## Ge₄Hf₂NbTa (Pmmm)
PET-OMat-S (machine-learned potential) results
mean atomic volume: 18.0 Å3/atom

## K2SiO3 (Cmc21)
PBEsol results
mean atomic volume: 16.7 Å3/atom
observed: K2SiO3 (P21/c): volume = 16.80 Å³/atom (diffraction)

## NaMnVF6 (P42nm)
PBE+U results
max. atomic spin moment ms: 4.680 μB

## AgAsBa (P6₃/mmc)
MACE-MPA-0 (machine-learned potential) results
C44: 23.91 GPa
Voigt-Reuss-Hill Poisson ratio ν_VRH: 0.227
longitudinal sound speed in the polycrystalline material: 3.544 km/s
S-wave velocity of the polycrystalline material: 2.106 km/s
Debye temperature from elastic constants: 227.9 K

## CSi3 (P3m1), +2.4% uniaxial strain along [0001]
PBE results
remark: doubtful
strain energy: 7.019 meV atom⁻¹

## AsBaPSn₂ (P4mm)
PBEsol results
E_f: -0.28 eV per atom

## clinopyroxene calcium magnesium metasilicate, +1% biaxial strain in the (001) plane
r2SCAN results
calculated lowest direct bandgap: 6.028 eV

## LaReZn2 (P4/mmm)
PBEsol results
E_f: 0.22 eV per atom